First-principles data

compound  space group  case  theory  remark  result  lab value
BiSc3O6  R3  -  SevenNet-0+D3(BJ) (machine-learned potential)  -  frequency of the lowest Γ-point optical mode (negative values denote imaginary frequencies) 115.7 cm-1  -
β-SiC  -  +1% uniaxial strain along [001]  GFN1-xTB (tight binding)  -  theoretical bandgap energy 1.9 eV  unstrained SiC (3C, F-43m): band gap = 2.39 eV
3C-AlN  -  -  DFT-PBEsol  -  theoretical E$_g$ (direct) 4.059 eV  AlN (F-43m): smallest direct gap = 5.93 eV (film, spectroscopic ellipsometry)
Ag3Au3Sn2  Pm  -  SevenNet-0 (machine-learned potential)  -  frequency of the lowest Γ-point optical mode (negative values denote imaginary frequencies) 22.17 cm-1  -
WReS$_3$Se  P3m1  -  PBE+D3(BJ)  -  N(E) within ~0.4 eV of E$_F$ 0.447 states/eV per atom; spin polarisation near the Fermi level 10.63 %; largest on-site spin moment 0.448 μ_B  -
ScTe$_2$Sb$_3$Se  R3m  -1% biaxial strain in the (10-10) plane  DFT-PBE  -  c 39.12 angstrom; D$_{calc}$ 6.051 g/cm³; average distance from each atom to its closest neighbor 2.939 angstrom; minimum first-shell distance around Sb 2.853 angstrom; longest Sb–neighbour distance in the first coordination sphere 3.278 angstrom; strain perpendicular to the (10-10) plane 1.147 %  -
Ta2MoOs  Fm-3m  -  PET-OMat-S (machine-learned potential)  -  polycrystalline shear modulus in the Voigt-Reuss-Hill approximation 123.8 GPa; Hill-averaged Young's modulus 320.1 GPa; elastic tensor component C$_{11}$ 467.2 GPa; elastic tensor component C$_{12}$ 152.2 GPa; elastic tensor component C$_{44}$ 105.4 GPa; Poisson's ratio (Voigt–Reuss–Hill average) 0.293  -
hexagonal CdTe  -  -2% biaxial strain in the (0001) plane  DFT-PBE  without LO-TO splitting  highest-frequency Γ mode without LO–TO splitting 138 cm-1  unstrained CdTe (F-43m): highest zone-centre phonon = 141 cm⁻¹ (Raman scattering)